First-principles data

r2SCAN run on ZrFeCoIn (F-43m), Ta substituting for Zr, 12.5% Ta finished: lattice constant a = 6.200 Å, mean distance from the doped site to its 8 nearest neighbours = 2.623 Å, change in volume per atom = -0.802 %
r2SCAN+D3(BJ) run on ordered In0.5Ga0.5S0.125Se0.875 (P1) finished: lattice constant a = 3.866 Å, lattice constant b = 6.713 Å, lattice constant c = 16.87 Å
r2SCAN run on Y4SnPTe2 (P2/m) finished: lattice constant a = 7.418 Å, lattice constant b = 4.267 Å, lattice constant c = 7.516 Å
r2SCAN run on nickel orthosilicate (Fd-3m), cadmium replacing nickel, substitution level 1/8 finished: lattice constant a = 8.128 Å, mean distance from the doped site to its 6 nearest neighbours = 2.212 Å, change in volume per atom = 3.249 %
r2SCAN run on ordered Sn0.25Ge0.25Si0.5O2 (Pm) finished: lattice constant a = 4.354 Å, lattice constant b = 2.863 Å, lattice constant c = 8.863 Å, density = 5.644 g/cm³, mean distance to the nearest neighbour = 1.829 Å, mean distance from Sn to its 6 nearest neighbours = 2.020 Å
r2SCAN+D3(BJ) run on 1T-tantalum disulfide (P-3m1), germanium replacing tantalum, substitution level 1/9 finished: lattice constant a = 3.404 Å, lattice constant c = 5.838 Å, mean distance from the doped site to its 6 nearest neighbours = 2.433 Å, change in volume per atom = 0.888 %
PBEsol run on distrontium cuprate (Immm) finished: lattice constant a = 3.487 Å, lattice constant b = 3.911 Å, lattice constant c = 12.48 Å [expt.: a = 12.709, b = 3.914, c = 3.499 Å (orthorhombic, linear Cu-O chains, powder X-ray diffraction, on the paper's own axes)]
PBEsol run on NaSO2 (P2/c) finished: lattice constant a = 6.430 Å, lattice constant b = 6.475 Å, lattice constant c = 6.620 Å, density = 2.396 g/cm³, mean distance to the nearest neighbour = 1.726 Å, β of the conventional cell = 118.9 ° [expt.: a = 6.404, b = 6.559, c = 6.586 Å (X-ray diffraction, on the paper's own axes), density 2.37 g/cm³]
r2SCAN run on HfZr2Ga2 (P4/mbm) finished: lattice constant a = 7.271 Å, lattice constant c = 3.720 Å, density = 8.452 g/cm³, mean distance to the nearest neighbour = 2.705 Å, mean distance from Hf to its 4 nearest neighbours = 2.878 Å
r2SCAN run on ordered Mg0.25Cd0.5Zn0.25O (Cm) finished: lattice constant a = 12.46 Å, lattice constant b = 3.398 Å, lattice constant c = 11.90 Å
r2SCAN run on Pd6Ge2Sb (P31m), Ga substituting for Sb, 1 in 6 finished: lattice constant a = 6.975 Å, lattice constant c = 3.366 Å, mean distance from the doped site to its 9 nearest neighbours = 2.598 Å, change in volume per atom = -0.855 %
r2SCAN run on Y6PdNi (Pmc21), titanium replacing yttrium (site 2 of 4), substitution level 1/24 (remark: doubtful: the cells may be in different spin or electronic states, so their differences needn't come from the stated change) finished: lattice constant a = 9.761 Å, lattice constant b = 6.383 Å, lattice constant c = 6.938 Å, mean distance from the doped site to its 2 nearest neighbours = 2.653 Å, change in volume per atom = -1.151 %
r2SCAN run on stannite Cu2ZnSiTe4 (I-42m), tin replacing zinc, substitution level 1/4 finished: lattice constant a = 6.078 Å, lattice constant c = 11.87 Å, mean distance from the doped site to its 4 nearest neighbours = 2.989 Å, change in volume per atom = 3.123 %
HSE06 run on high-temperature hexagonal barium aluminate finished: lattice constant a = 5.208 Å, lattice constant c = 8.885 Å [expt.: a = 5.224, c = 8.795 Å]
r2SCAN run on Sc5ZrIn4 (P4/mmm) finished: lattice constant a = 3.347 Å, lattice constant c = 20.21 Å
r2SCAN+rVV10 run on Ge16SnSe15 (Cm) finished: lattice constant a = 9.074 Å, lattice constant b = 15.23 Å, lattice constant c = 11.03 Å